Calculated properties

At the SCAN level, SrZnSi (P6$_{3}$/mmc) shows a volume of 23.7 Å^3/atom.
According to DFT-PBEsol, Cs2PbZnF6 (Fm-3m) has a volume of 18.0 Å^3/atom.
At the SevenNet-l3i5 (machine-learned potential) level, Bi$_{2}$CrInO$_{6}$ (R3) shows a volume of 13.7 Å^3/atom.
At the r2SCAN+SOC level, Hf4AuSiC2 (P-6m2) shows a volume of 15.9 Å^3/atom.
At the DFT-PBEsol level, CuBO$_{2}$ (I-42d) shows a volume of 8.0 Å^3/atom.
At the DFT-r2SCAN level, ordered Cd$_{0.2}$Zn$_{0.8}$O (C2/m) shows a volume of 10.4 Å^3/atom.
According to DFT-r2SCAN, Rb$_{2}$PtS$_{2}$ (Immm) has a volume of 26.4 Å^3/atom. As measured, it has a volume of 26.33 Å³/atom (diffraction).
According to HISS, ScCo2Sn (Fm-3m) (at 10 GPa) (remark: doubtful) has a volume of 15.1 Å^3/atom. As measured, ScCo2Sn (Fm-3m) at ambient pressure has a volume of 14.81 Å³/atom (diffraction).
According to SCAN, Sr2CaSe3 (P-3m1) has a volume of 29.2 Å^3/atom.
At the MACE-MPA-0 (machine-learned potential) level, Hf2Nb2CN2 (Imm2) shows a volume of 12.9 Å^3/atom.
According to DFT-PBEsol, Ga$_{2}$BN$_{2}$P (Imm2) has a volume of 11.5 Å^3/atom.
At the MACE-MPA-0 (machine-learned potential) level, In2PdAgAu2 (C2) shows a volume of 18.8 Å^3/atom.
At the PET-MAD-S 1.6 (machine-learned potential) level, Hf4AgZnN2 (P-6m2) shows a volume of 15.7 Å^3/atom.
At the HSE06+D3 level, GaCl$_{2}$I (C2/m) shows a volume of 37.1 Å^3/atom.
According to GFN1-xTB (tight binding), MgTi2O4 (Fd-3m) (+3% biaxial strain in the (110) plane) has a volume of 9.5 Å^3/atom.
According to SevenNet-l3i5 (machine-learned potential), Sr$_{2}$CaAlN$_{3}$ (P4/mmm) has a volume of 18.6 Å^3/atom.
According to MACE-MPA-0 (machine-learned potential), TaPt2 (I4/mmm) has a volume of 16.5 Å^3/atom. In the lab, TaPt2 (Cmcm) shows a volume of 15.90 Å³/atom (diffraction).
At the DFT-r2SCAN level, Zn2Si2PSb3 (C2) shows a volume of 25.0 Å^3/atom.
According to vdW-DF3-opt2, NbP$_{2}$ (P6/mmm) has a volume of 14.8 Å^3/atom.
According to rev-vdW-DF2, ordered PtPdTe$_{3}$Se$_{0.5}$S$_{0.5}$ (Cm) has a volume of 24.2 Å^3/atom.
At the DFT-PBEsol level, ordered Sc$_{0.5}$Ga$_{0.5}$N (P2/m) shows a volume of 10.3 Å^3/atom.
According to r2SCAN+rVV10, CoF$_{3}$ (R-3c) has a volume of 11.3 Å^3/atom. In the lab, CoF3 (R-3c) shows a volume of 12.09 Å³/atom (diffraction).
At the rVV10 level, Pd$_{5}$SnSe$_{2}$ (I4/mmm) ((001) plane strained biaxially by +3%) shows a volume of 19.4 Å^3/atom.
According to HSEsol, PdSn$_{2}$ (Pnnm) has a volume of 21.8 Å^3/atom. In experiments on PdSn2 (I41/acd), the volume is 21.37 Å³/atom (diffraction).
According to DFT-r2SCAN, Ag2GaInO4 (P-3m1) has a volume of 13.4 Å^3/atom.
At the PET-MAD-S 1.6 (machine-learned potential) level, SrMgCd5 (I-4m2) shows a volume of 23.6 Å^3/atom.
At the PET-OMAD-S (machine-learned potential) level, CaPd2Ga3 (P6/mmm) shows a volume of 17.3 Å^3/atom.
At the DFT-HSE06 level, Cs2Mg4Se3S (Amm2) shows a volume of 31.0 Å^3/atom.
According to N12, In$_{2}$AlBAs$_{4}$ (Amm2) ((001) plane strained biaxially by +0.75%) has a volume of 22.7 Å^3/atom.
At the DFT-r2SCAN level, SnHg$_{3}$ZnTe$_{5}$ (R3m) shows a volume of 35.9 Å^3/atom.
At the DFT-PBEsol level, Pt4TiGa3Ge4 (P-43m) shows a volume of 17.6 Å^3/atom.
According to WC, Hf$_{3}$Au$_{2}$ (I4/mmm) has a volume of 19.5 Å^3/atom.